Within GGA-PBEsol, CaMg2In2N4 (Cm) (remark: doubtful) is found to have a static relative permittivity of 27.9.
Measurements on unstrained ZnS (sphalerite, F-43m) find a static permittivity of 8. Within GGA-PBEsol, ZnS (P6_3mc) ((0001) in-plane biaxial strain of +2%) is found to have a static relative permittivity of 9.4.
Within r²SCAN, LiAgAl2Se3Te (P1) is found to have a static relative permittivity of 8.0.
Rb2MgGeTe4 (I-42m) (biaxially strained by +1.6% in the (100) plane, cell otherwise fixed) was studied in GGA-PBEsol (remark: doubtful), where its static relative permittivity equals 10.0.
Within GGA-PBEsol, Mg2Ga3AlO8 (R3m) is found to have a static relative permittivity of 10.4.
Mg2SiGeN4 (Pc) was studied in GGA-PBEsol, where its static relative permittivity equals 9.0.
Within GGA-PBEsol, CsICl2 (P63/mmc) is found to have a static relative permittivity of 5.5.
Cs2Ac2SeS3 (Pm) (+0.8% uniaxial strain along [100]) was studied in GGA-PBEsol, where its static relative permittivity equals 12.5.
Ga2Al2PAs3 (Cm) was studied in r2SCAN+D3(BJ), where its static relative permittivity equals 11.2.
Li2CaSiS4 (I-42m) was studied in r²SCAN, where its static relative permittivity equals 11.4.
Within r2SCAN+D3(BJ)-ATM, Ca2MgTeO6 (C2/m) is found to have a static relative permittivity of 15.3.
Within GGA-PBEsol, BeZn2Te3 (P3m1) (P = 1 GPa) is found to have a static relative permittivity of 10.3.
ZrTi2O6 (Cm) (P = 10 GPa) was studied in r2SCAN+D3(BJ), where its static relative permittivity equals 30.0.
Experimentally, SrNb2O6 (P21/c) has a static permittivity of 20.1 (ceramic, at 6.5 GHz). SrNb2O6 (C2/m) was studied in r²SCAN, where its static relative permittivity equals 14.6.
Experiment gives unstrained LuTaO4 (M'-type fergusonite, P2/a, P2/c) a static permittivity of 16.2 (ceramic, 300 K, infrared reflectivity fit). Within r²SCAN, M'-type LuTaO4 ((100) in-plane biaxial strain of +2.4%) is found to have a static relative permittivity of 24.2.
Within GGA-PBEsol, CdSiP2 (I-42d) ([110] axis strained uniaxially by +3.6%) (remark: doubtful) is found to have a static relative permittivity of 13.8.
Within r²SCAN, LiSbO2 (C2/c) is found to have a static relative permittivity of 8.3.
Be2Cd2SeTe3 (Amm2) was studied in r²SCAN, where its static relative permittivity equals 10.3.
Zn2AlGa3O8 (R-3m) was studied in r²SCAN, where its static relative permittivity equals 10.1.
BaHgSe2 (Amm2) ([100] axis strained uniaxially by +1%) was studied in GGA-PBEsol (remark: doubtful), where its static relative permittivity equals 15.1.
Sc3Al3N2O6 (C2/m) was studied in GGA-PBEsol, where its static relative permittivity equals 14.6.
Within r²SCAN, InGa2AlAs2P2 (P2) is found to have a static relative permittivity of 12.1.
CsAlS2 (C2/c) (+0.8% uniaxial strain along [010]) was studied in GGA-PBEsol, where its static relative permittivity equals 8.0.
Within r²SCAN, CsLuS2 (P6_3/mmc) is found to have a static relative permittivity of 11.5.